With PBE, we obtain for stannite CFTS (ε_[110] = +1.5%, uniaxial) a N(E) within ~0.2 eV of E<sub>F</sub> of 0.327 states/eV per atom, a spin polarization near the Fermi level of -62.20 %, a maximum site-projected spin moment of 3.052 μ_B, an energy relative to the unstrained structure of 0.994 meV per atom and a uniaxial tensile stress (negative in compression) of 1.159 GPa. With PBE, we obtain for a two-dimensional structure of Al1 Se2 Ta1 Te2 (remark: doubtful) a work function of 4.88 eV. With HSE06@PBE, we obtain for ordered Mg<sub>0.5</sub>Zn<sub>0.5</sub>Cl<sub>2</sub> (P-4m2, no. 115) a theoretical E<sub>g</sub> of 5.64 eV. Calculations on In3 N8 V3 (P-6, no. 174) (biaxial ε<sub>∥</sub> = -1.6%, (0001) plane) with PBE yield a lattice strain perpendicular to the (0001) planes of 0.971 %. With EAM (force field), we obtain for Ag6 Mg1 (I4/mmm, no. 139) (ε_[100] = +1%, uniaxial) a volume of 17.9 A^3/atom. With PET-MAD-S 1.6 (machine-learned potential), we obtain for Ge7 Si4 Sn1 (P3m1, no. 156) (biaxial ε<sub>∥</sub> = +3%, (0001) plane) an energy relative to the unstrained structure of 19.18 meV per atom and an avg. in-plane stress (+ = tension) of 4.275 GPa. Calculations on In1 Li1 Y6 (P-6m2, no. 187) with PBEsol yield a theoretical E<sub>g</sub> of 0.00 eV. With optB88-vdW, we obtain for CuYS2 (Pnma) (on the lattice of CuSbS2) a theoretical E<sub>g</sub> of 0.89 eV. With HSE06@PBE, we obtain for CdZnTe2 (P3m1) a theoretical min. direct gap of 1.350 eV. Calculations on RbGd2Au3Te5 (Cmcm) with PBE+U yield an a of 4.555 angstrom, a b lattice parameter of 17.53 angstrom and a c of 18.82 angstrom. Calculations on gupeiite (triiron silicide) with PBEsol (remark: without LO-TO splitting) yield a highest optical phonon frequency at Γ of 349 cm^-1. With PBE, we obtain for Ba3 Mn1 P3 (Cmce, no. 64) a maximum site-projected spin moment of 3.350 μ_B. Calculations on Co3 Ga1 Mn3 Sn1 (P4mm, no. 99) with SevenNet-l3i5 (machine-learned potential) yield a bulk modulus of 191 GPa. Calculations on IGZO (InGaZnO<sub>4</sub>) (R3m, no. 160) (+1.5% [1-100] uniaxial strain, lateral dimensions fixed) with PET-OMat-S (machine-learned potential) yield an energy relative to the unstrained structure of 1.895 meV per atom and a uniaxial tensile stress (negative in compression) of 3.316 GPa. With PBE, we obtain for SnAu (P63/mmc) a volume of 29.0 A^3/atom. Calculations on Fe1 Ni4 Ru3 (R-3m, no. 166) (under 2.5 GPa) with LAK yield a N(E) within ~0.2 eV of E<sub>F</sub> of 0.850 states/eV per atom, a spin polarization near the Fermi level of -2.76 % and a maximum site-projected spin moment of 3.150 μ_B. Calculations on ordered Mg<sub>0.5</sub>Zn<sub>0.5</sub>O (R-3m, no. 166) (ε_[0001] = +3%, uniaxial) with rigid-ion Morse (force field) yield a volume of 9.4 A^3/atom. With HSE06@PBE, we obtain for KRbAu2O4 (Amm2) (-2% biaxial strain in the (001) plane) a theoretical E<sub>g</sub> of 3.26 eV. Calculations on Al2 Nb1 Ru3 (Cmmm, no. 65) (ε_[001] = +1.2%, uniaxial) with PBEsol yield a volume of 14.0 A^3/atom. Calculations on chalcopyrite CuBS<sub>2</sub> (biaxial ε<sub>∥</sub> = +2.4%, (001) plane) with PBEsol yield a volume of 14.1 A^3/atom. With LDA, we obtain for rhombohedral graphite (carbon) (R-3m, no. 166) ((0001)-plane biaxial strain: +2%, cell clamped out of plane) a min. optical phonon freq. at Γ (imag. as negative) of 880.5 cm^-1. In experiments on unstrained RbMgF3 (6L hexagonal perovskite, P63/mmc), a = 5.857, c = 14.259 Å. With PBEsol, we obtain for hexagonal rubidium magnesium fluoride (biaxial ε<sub>∥</sub> = +1.2%, (0001) plane) an a of 5.899 angstrom, a c of 14.14 angstrom, a crystallographic density D<sub>x</sub> of 3.899 g/cm^3, an avg. NN distance r<sub>NN</sub> of 2.186 angstrom, a minimum distance from Rb to its nearest neighbors of 2.870 angstrom and a first-shell Rb bond distance (max.) of 3.048 angstrom. With LDA, we obtain for Ge2 Hf1 Mg1 O5 (P3m1, no. 156) a theoretical E<sub>g</sub> of 0.72 eV. In experiments on NbC (Fm-3m), the volume is 11.16 Å³/atom (diffraction). With revPBE, we obtain for rock-salt NbC (Fm-3m) a volume of 11.4 A^3/atom. Calculations on a sheet of GeSb2Te4 with PBE yield an a of 4.266 angstrom, an avg. NN distance r<sub>NN</sub> of 2.989 angstrom and a vertical distance between the top and bottom atoms of 11.16 angstrom. With LDA, we obtain for Se6 Sn2 Ti1 (C2/m, no. 12) (ε_[010] = -0.5%, uniaxial) a N(E) within ~0.2 eV of E<sub>F</sub> of 0.320 states/eV per atom. With GFN1-xTB (tight binding), we obtain for a sheet of NbSe2 (-1.2% biaxial strain in its plane) a min. optical phonon freq. at Γ (imag. as negative) of 112.0 cm^-1. Calculations on zirconium silicate (ZrSiO<sub>4</sub>) (F-43m, no. 216) with PBE yield a theoretical min. direct gap of 4.891 eV. Calculations on Ag3 Au2 In3 (Pmm2, no. 25) (under 4 GPa) with PBE yield an a of 4.623 angstrom, a b lattice parameter of 6.150 angstrom, a c of 5.377 angstrom, a crystallographic density D<sub>x</sub> of 11.54 g/cm^3, an avg. NN distance r<sub>NN</sub> of 2.910 angstrom and an average nearest-neighbor distance at the 10-coordinate Au site of 2.978 angstrom. With GLLB-SC, we obtain for TiCl4 (P2/c) (remark: doubtful) a hole effective mass m<sub>h</sub>* harmonically averaged over directions of 1.457 mₑ. Calculations on Ba2ZrSnO6 (P4/mmm) (+1.2% biaxial strain in the (110) plane) with LAK (remark: doubtful) yield a hole effective mass m<sub>h</sub>* harmonically averaged over directions of 1.287 mₑ. As measured, Cu2O (Pn-3m) has a highest zone-centre phonon of 605 cm⁻¹ (cuprite, single crystal, infrared reflectance with Kramers-Kronig transformation). With PBE, we obtain for Cu2O (Pn-3m) (remark: without LO-TO splitting) a highest optical phonon frequency at Γ of 619 cm^-1.